crystal  space group  system  lab value  method  remark  result
chalcopyrite GaLiTe2  -  -  band gap 2.31 eV (chalcopyrite)  HSEsol  -  theoretical band gap 2.3 eV
(001)-oriented tetragonal MgC2 surface  I4/mmm, #139  14.1 Å film  -  GGA-PBE  doubtful: it includes the strain energy of another functional's geometry  surface energy σ 1.0 J m-2
trigonal Al3RhRu2  P-3m1, #164  -  -  GGA-PBE  -  enthalpy of mixing ΔH_mix from the Pm-3m end members RuAl and RhAl -27.50 meV/atom
Ga3AlN2P2  Cm  neutral Al vacancy, 32-atom cell, from the pure elements  -  GGA-PBEsol  -  E_form 3.8 eV
trigonal PtS2  P-3m1, #164  sheet, 1 layer  -  r²SCAN  -  valence band maximum below the vacuum level 6.6 eV
cubic MgSrBaTeO6  F-43m, #216  -  -  PBEsol0  -  theoretical maximum bandgap in the neighbourhood of the Fermi energy 4.580 eV; theoretical HOMO-LUMO gap 4.580 eV
(010)-oriented monoclinic Sn2MgO3 surface  P21/m, #11  8.0 Å film  -  HSE06@PBE  -  E_vac − E_CBM 2.9 eV
hexagonal Co2P  P-62m, #189  -  -  LDA  -  theoretical band gap 0.0 eV
tetragonal ordered AlAs0.8Sb0.2  I-4m2, #119  neutral Sb_i, 30-atom cell  -  GGA-PBEsol  -  largest host-atom relaxation distance 1.865 Å
(10-10)-oriented hexagonal SrNaAs surface  P-62m, #189  20.2 Å film  -  WC  -  E_vac − E_CBM 1.5 eV
monoclinic NbYO4  P2/c, #13  -  NbYO4 (M fergusonite (monoclinic), C2/c): highest zone-centre phonon 815 cm⁻¹ (powder, Raman-active modes only, Raman spectroscopy)  GGA-PBEsol  without LO-TO splitting  maximum zone-center phonon frequency (no LO-TO splitting) 795 1/cm
orthorhombic Hg4SeTeS2  Pmm2, #25  -  -  GGA-PBEsol  -  ρ_calc 7.811 g cm⁻³; mean nearest-neighbour (NN) spacing 2.611 Å; lattice constant a 4.320 Å; b-axis lattice constant 8.647 Å; unit-cell edge length c 6.106 Å; mean nearest-neighbour (NN) distance of tellurium for a coordination number of 4 2.784 Å
(11-20)-oriented hexagonal MoP surface  P-6m2, #187  8.1 Å film  -  LDA  doubtful: it includes the strain energy of another functional's geometry  surface energy σ 2.9 J m-2
LaGaSc2O6  R3  neutral Sc vacancy (site 2 of 2), 40-atom cell  -  GGA-PBE  -  net spin magnetisation per cell 3 μB; maximum local spin moment 0.303 μB
cubic RuCaO3  -  -  RuCaO3 (Pnma): volume 11.29 Å³/atom (diffraction)  PW91  -  volume per atom 12 Å^3/atom
(110)-oriented tetragonal In3AsP2 surface  P4mm, #99  5.6 Å film  -  GGA-PBE  -  work function 4.7 eV